Simulation summary

Q: What does LDA give for PbHgSeTe [R3m]?
A: The lowest optical phonon at the zone centre (negative if imaginary) is 65.75 cm⁻¹.

Task: estimate the GGA-PBEsol result for ordered HfGe0.5Si1.5 [C2].
Answer: lowest optical phonon at the zone centre (negative if imaginary) 119.4 cm⁻¹

Q: What does GLLB-SC give for Zr3Ge3N8 [C2]?
A: The computed band gap is 3.4 eV.

Task: estimate the rev-vdW-DF2 result for B1 InN.
Answer: volume 13 Å³/atom
In experiments on InN (P63mc), the volume is 15.39 Å³/atom (diffraction).

Q: What does GFN1-xTB (tight binding) give for ordered In0.5Al0.5P0.5As0.5 [R3m] (+1% (0001) biaxial strain)?
A: The lowest optical phonon at the zone centre (negative if imaginary) is 18.69 cm⁻¹.

Task: estimate the PET-MAD-S 1.6 (machine-learned potential) result for CuInSe2 [P3m1] (+2% (0001) biaxial strain).
Answer: volume 25 Å³/atom
In experiments on unstrained CuInSe2 (I-42d), the volume is 24.26 Å³/atom (diffraction).

Task: estimate the GGA-PBEsol result for Hf5NbC4 [P-3m1].
Answer: formation energy -0.7 eV/atom

Task: estimate the vdW-DF-cx result for InCu2 [P-3m1].
Answer: density of states within about 0.2 eV of the Fermi level 0.299 states/eV per atom

Task: estimate the MACE-MPA-0 (machine-learned potential) result for AgTe [F-43m].
Answer: volume 32 Å³/atom
In the lab, AgTe (Pnma) shows a volume of 25.74 Å³/atom (diffraction).

Q: What does r²SCAN+rVV10 give for ordered Zr1.5Ti1.5CN2 [Cm] (uniaxial strain ε = +1% along [010])?
A: The density of states within about 0.4 eV of the Fermi level is 0.334 states/eV per atom.

Q: What does AM05 give for ordered ZnSe0.5Te0.5 [P3m1]?
A: The computed band gap is 0.6 eV.
In the lab, ZnSe0.5Te0.5 (alloy, F-43m) shows a band gap of 2.12 eV.

Task: estimate the MACE-MPA-0+D3(BJ) (machine-learned potential) result for AlCdInO4 [R3m].
Answer: bulk modulus 151 GPa

Q: What does GGA-PBEsol give for a 2D sheet of Bi3SbTe6?
A: The hole mass (harmonic mean over directions) is 0.442 m_e.

Task: estimate the MACE-MPA-0 (machine-learned potential) result for ordered InP0.5As0.5 [P-4m2] (uniaxial strain ε = +2% along [100]).
Answer: volume 28 Å³/atom

Task: estimate the GGA-PBE result for GdCo5 [P6/mmm].
Answer: magnetic moment 2.3 μB/atom
Experimentally, it has a saturation moment per atom of 0.2 μB.

Task: estimate the GGA-PBE result for LiInTe2 [R3m] (remark: doubtful).
Answer: shear modulus (Hill average) 10.55 GPa, Young's modulus (Hill average) 27.83 GPa, elastic constant C11 44.94 GPa, elastic constant C12 23.68 GPa, elastic constant C13 13.86 GPa and elastic constant C33 40.23 GPa

Task: estimate the GGA-PBEsol result for LiMgZnMn3O8 [R3m] (-2.25% biaxial (0001) strain at constant perpendicular cell length).
Answer: magnetic moment 0.6 μB/atom

Q: What does GGA-PBEsol give for Ru4GeSi3 [R3]?
A: The volume is 13 Å³/atom.

Q: What does SevenNet-l3i5+D3(BJ) (machine-learned potential) give for WMoS2Se2 [P3m1] (+3.6% shear strain between [11-20] and [0001])?
A: The energy relative to the unstrained cell is 0.626 meV/atom and the shear stress is 0.265 GPa.

Task: estimate the GGA-PBE result for a 2D sheet of TiVO4 (+1.6% in-plane biaxial strain).
Answer: magnetic moment 0.2 μB/atom

Q: What does LDA give for wurtzite CdO [P63mc] (remark: doubtful)?
A: The elastic constant C44 is 16.49 GPa, the Poisson's ratio (Hill average) is 0.436, the longitudinal speed of sound in a polycrystal is 4.386 km/s, the transverse speed of sound in a polycrystal is 1.474 km/s and the elastic Debye temperature is 198.9 K.
When CdO (Fm-3m) is measured, the Debye temperature is 450 K.

Task: estimate the PBE+D3(BJ) result for VMo3S6Se2 [Pm] (same cell size and shape as TaMo3S6Se2).
Answer: mean distance to the nearest neighbour 2.404 Å and mean distance from the V site to its 6 nearest neighbours 2.394 Å

Q: What does GGA-PBEsol give for LuRe6Sn6 [P6/mmm]?
A: The lattice constant a is 5.464 Å, the lattice constant c is 9.276 Å, the density is 13.88 g/cm³, the mean distance to the nearest neighbour is 2.809 Å, the shortest distance from Lu to its first shell of neighbours is 3.155 Å and the longest distance from Lu to its first shell of neighbours is 3.562 Å.

Task: estimate the LDA result for PdCoB [Fmmm].
Answer: magnetic moment 0.3 μB/atom